First-principles data

ZrTiIr in P4/nmm
functional: r²SCAN
shear modulus G: 71 GPa
E: 186 GPa

Cu15Al4Sn in P4/m
functional: r²SCAN
shear modulus G: 49 GPa
E: 132 GPa

WBe12 in I4/mmm
functional: r²SCAN
shear modulus G: 170 GPa
E: 369 GPa

Lu17Al6RuO36 in P1
functional: r²SCAN
shear modulus G: 78 GPa
E: 202 GPa

AgC6F5 in Cmcm
functional: r²SCAN+rVV10
shear modulus G: 8 GPa
E: 22 GPa

MnNi4 in I4/m
functional: r²SCAN
shear modulus G: 90 GPa
E: 234 GPa
observed: MnNi4 (alloy, Fm-3m): Young's modulus 191 GPa (nanoindentation)

SrAuIn in Pnma
functional: GGA-PBEsol
shear modulus G: 21 GPa
E: 57 GPa

HfPd5 in C2/m
functional: r²SCAN+rVV10
shear modulus G: 64 GPa
E: 172 GPa

Nd2(C4H4O4)2(C2O4)·2H2O in P-1
functional: r²SCAN+rVV10
shear modulus G: 15 GPa
E: 39 GPa

kesterite-type Cu2ZnSnS4
functional: r²SCAN
shear modulus G: 32 GPa
E: 85 GPa

Cu3Au2 in P4/m
functional: r²SCAN
shear modulus G: 35 GPa
E: 98 GPa

Pb23Sn8NbTe32 in Cm
functional: r²SCAN+rVV10
shear modulus G: 23 GPa
E: 57 GPa